First-principles data

crystal & space group & case & theory & remark & result & experimental value \\
\hline
CoCuAl & P21/m & (100) surface, 11.5 Å film & DFT (PBEsol) & - & density of states within about 0.2 eV of the Fermi energy 0.857 states/eV per atom; spin polarization near the Fermi level -53.41 %; maximum local spin moment 1.375 μB & - \\
Sc$_{2}$S$_{2}$Se & Immm & - & GAM & doubtful & hole effective mass m$_{h}$* harmonically averaged over directions 0.361 m₀ & - \\
triclinic bismuth niobate & - & Sr incorporated on the Bi sublattice (Sr$_\text{Bi}$) (6-fold site), Sr doping level: 25% & r2SCAN meta-GGA & - & computed largest energy gap near the Fermi level 2.324 eV; computed E$_{LUMO}$ − E$_{HOMO}$ 0.158 eV & BiNbO4 (P-1): optical gap = 3.36 eV (at an unstated temperature, by diffuse reflectance, on a polycrystal) \\
(100)-oriented Ta$_{4}$AlSi surface & I422 & 12.4 Å thin film & r2SCAN+SOC & - & WF 3.80 eV & - \\
SnC7 & P-43m & - & HSE06 hybrid DFT & - & computed bandgap energy 2.44 eV & - \\
Sr2SiO4 & P21/m & - & r2SCAN meta-GGA & - & ΔE$_{f}$ -3.23 eV/atom & Sr2SiO4 (phase not stated): formation enthalpy = -2304.5 kJ/mol (298 K) \\
TiNi$_{3}$Ge$_{2}$ & P6$_{3}$/mmc & Mn incorporated on the Ti sublattice (Mn$_\text{Ti}$), 1 in every 6 substituted & DFT (PBEsol) & - & density of states within about 0.4 eV of the Fermi energy 0.688 states/eV per atom; spin polarization near the Fermi level -3.51 %; net spin magnetic moment per cell 3.393 μB; maximum local spin moment 3.405 μB & - \\
LaY$_{2}$Lu$_{3}$O$_{9}$ & Cm & neutral vacancy on the Lu sublattice (V$_\text{Lu}$) (site 2 of 3), 30-atom supercell & r2SCAN meta-GGA & - & net spin magnetic moment per cell 3 μB; maximum local spin moment 0.785 μB & - \\
Au3Ag7Zn & P3 & Cu substituting for Au, 1 in 9 & r2SCAN+D3(BJ)-ATM & doubtful & density of states within about 0.4 eV of the Fermi energy 0.242 states/eV per atom & - \\
Sc2GeTe & P63/mmc & - & r2SCAN meta-GGA & - & average volume per atom 23.5 Å³ per atom & - \\
(110)-oriented ScFeIrRh surface & F$\bar{4}$3m & 4.4 Å thin film & r2SCAN meta-GGA & doubtful & surface energy per unit area 1.72 J/m2 & - \\
Hf$_{2}$PdNi$_{9}$ & P4/mmm & neutral vacancy on the Pd sublattice (V$_\text{Pd}$), 48-atom supercell & r2SCAN+rVV10 & - & density of states within about 0.4 eV of the Fermi energy 0.761 states/eV per atom; spin polarization near the Fermi level -48.70 %; maximum local spin moment 0.821 μB & - \\